{"compound": "trigonal HgSiNP", "space_group": "P3m1", "method": "PET-OMat-S (machine-learned potential)", "bulk modulus [GPa]": 87}
{"compound": "K3CoO3", "space_group": "C2/m", "method": "r2SCAN meta-GGA", "largest spin moment on one atom [μB]": 2.860}
{"compound": "monoclinic Fe₂RuNi", "space_group": "P2/m", "method": "DFT (PBEsol)", "density [g/cm³]": 9.849, "mean distance to the nearest neighbour [Å]": 2.523, "lattice constant a [Å]": 4.384, "lattice constant b [Å]": 2.523, "lattice constant c [Å]": 4.395, "β of the conventional cell [°]": 109.7}
{"compound": "trigonal Al₃As₂Sb", "space_group": "P3m1", "system": "uniaxial [11̄00] strain of -1.5%", "method": "SevenNet-l3i5 (machine-learned potential)", "energy relative to the unstrained cell [meV/atom]": 1.303, "uniaxial stress, positive in tension [GPa]": -1.076}
{"compound": "SrCaNb2O6", "space_group": "Fm-3m", "method": "DFT (PBEsol)", "Poisson's ratio (Hill average)": 0.321, "longitudinal speed of sound in a polycrystal [km/s]": 7.450, "transverse speed of sound in a polycrystal [km/s]": 3.824, "elastic Debye temperature [K]": 545.0}
{"compound": "rhombohedral PbSnSSe", "space_group": "R3m", "system": "ε_biax = +1.6% in the (0001) plane, all other strains zero", "method": "DFT (PBE)", "calculated band gap [eV]": 0.0}
{"compound": "trigonal Te", "system": "-2.4% isotropic strain within the (0001) plane", "method": "PBE+D3", "energy relative to the unstrained cell [meV/atom]": 6.272, "mean in-plane stress, positive in tension [GPa]": -1.292}
{"compound": "rhombohedral Co₂PdNi₂", "space_group": "R3̄m", "system": "+1% isotropic strain within the (0001) plane", "method": "SevenNet-l3i5 (machine-learned potential)", "volume [Å³ per atom]": 12}
{"compound": "Al5NP4", "space_group": "R3m", "method": "MACE-MPA-0 (machine-learned potential)", "lowest optical phonon at the zone centre (negative if imaginary) [cm⁻¹]": 72.36}
{"compound": "spinel CuTi₂S₄", "system": "at p = 1.5 GPa", "method": "SevenNet-l3i5 (machine-learned potential)", "volume [Å³ per atom]": 18, "lab value": "CuTi2S4 (Fd-3m) at ambient pressure: volume 17.89 Å³/atom (293 K, diffraction)"}
{"compound": "orthorhombic TiTaMo", "space_group": "Imma", "method": "DFT-LDA", "density of states within about 0.2 eV of the Fermi level [states/eV per atom]": 0.843}
{"compound": "hexagonal PbSb", "space_group": "P6/mmm", "system": "at the lattice parameters of SnSb", "method": "r2SCAN meta-GGA", "mean distance to the nearest neighbour [Å]": 3.080, "mean distance from the Pb site to its 8 nearest neighbours [Å]": 3.207}
{"compound": "cinnabar-type CdTe", "method": "DFT (PBE)", "calculated smallest direct gap [eV]": 0.319, "lab value": "CdTe (zinc blende, F-43m): band gap 1.5 eV"}
{"compound": "trigonal Mo₂S₃Te", "space_group": "P3m1", "method": "HSE06@PBE", "calculated band gap [eV]": 0.8}
{"compound": "monoclinic TiW₃", "space_group": "P2/m", "system": "uniaxial [001] strain of +1.5%", "method": "DFT-LDA", "density of states within about 0.2 eV of the Fermi level [states/eV per atom]": 0.863, "energy relative to the unstrained cell [meV/atom]": 2.595, "uniaxial stress, positive in tension [GPa]": 3.721}
{"compound": "AgInTe2", "space_group": "P-4m2", "method": "r2SCAN meta-GGA", "bulk modulus [GPa]": 41, "lab value": "AgInTe2 (I-42d): bulk modulus 34.01 GPa (powder)"}